Simulation summary

Formula	Symmetry	Case	Functional	Remark	Mean atomic volume [Å3/atom]	observed
Ge7Si	R3m	-	PET-OMat-S (machine-learned potential)	-	23.4	-
Ag2InGaTe4	I-4	at 8 GPa	rev-vdW-DF2	-	29.0	-
Ga2In3P2Sb3	C2	-	r²SCAN+D3(BJ)+SOC	-	28.1	-
Ac4S3SeTe2	Cm	-	r²SCAN	-	34.2	-
Hf2NZn	P63/mmc	at a pressure of 1.5 GPa	DFT-LDA	-	14.7	-
AgCuGe2La	I-4m2	-	WC	-	19.1	-
MgRuSc2	P4/mmm	-	MACE-MPA-0 (machine-learned potential)	-	20.0	-
BiLaO3	R-3	at a pressure of 2 GPa	PET-MAD-S 1.6 (machine-learned potential)	-	16.4	-
InGa2Al3As6	P3m1	-	r²SCAN+D3(BJ)-ATM	-	23.5	-
BaLa4O10SrZn2	I422	-	GGA-PBEsol	-	14.7	-
LuO8ScV2	I-4m2	-	GGA-PBEsol	-	12.1	-
Al2As3In2P	R3m	-	SevenNet-0 (machine-learned potential)	-	25.6	-
Sc5Co4Ni	P4/mmm	-	SevenNet-l3i5 (machine-learned potential)	-	15.4	-
ordered Cd0.25Zn0.75Se	R3m	+2.4% biaxial strain parallel to (11-20)	Stillinger-Weber (force field)	-	24.6	-
TaV2Ir3Rh3Zn3	Imm2	-	MACE-MPA-0 (machine-learned potential)	-	14.2	-
CNNbTi	P4/mmm	-	BEEF-vdW	-	10.5	-
F5SrTi	C2/c	at a pressure of 6 GPa	r²SCAN+D3(BJ)	-	12.3	-
VMo2CrO6	R3	at 8 GPa	HSE12s	-	9.3	-
Ge5Si	P3m1	under uniaxial strain of +0.8% in the [0001] direction	GFN1-xTB (tight binding)	-	24.0	-
AgAlF6Tl2	Fm-3m	-	PET-MAD-S 1.6 (machine-learned potential)	-	15.2	-
lithium orthoniobate	I4/mmm	+0.75% biaxial strain parallel to (110)	HSE	-	9.0	unstrained Li3NbO4 (C2/m): volume 9.48 Å³/atom (300 K, diffraction)
AlGaN3Y	P63mc	-	PET-MAD-S 1.6 (machine-learned potential)	-	13.2	-
Hg2Zn3SSe4	R3m	+1.2% biaxial strain in the (11-20) plane	HSE	-	25.2	-
cadmium hafnate	R-3	+2.4% biaxial strain parallel to (10-10)	GGA-PBEsol	-	13.3	-
Pb2S3Sr	P-3m1	-	DFT-LDA	-	25.8	-
thiophosphoryl trifluoride	Pmn21	-	rVV10	doubtful: two programs disagree under rVV10	18.3	-
Cs3K2AuSb2	R-3m	+2.4% biaxial strain in the (0001) plane	PET-OMAD-S (machine-learned potential)	-	41.1	-
Co8B3C	P422	-	HSE	doubtful: it relaxed to a cell whose proportions differ from the given one's by over 8%	9.0	-
InAl2N3	P3m1	-2% uniaxial strain along [0001]	r²SCAN	-	11.9	-
ordered WSi0.75Ge1.25	Imm2	at a pressure of 10 GPa	HSE	-	13.7	-
MoSiTa2	P42/mmc	-	r²SCAN	-	15.8	-
ordered Cd0.25Hg0.75Te	Pmm2	-	HSE	-	35.3	-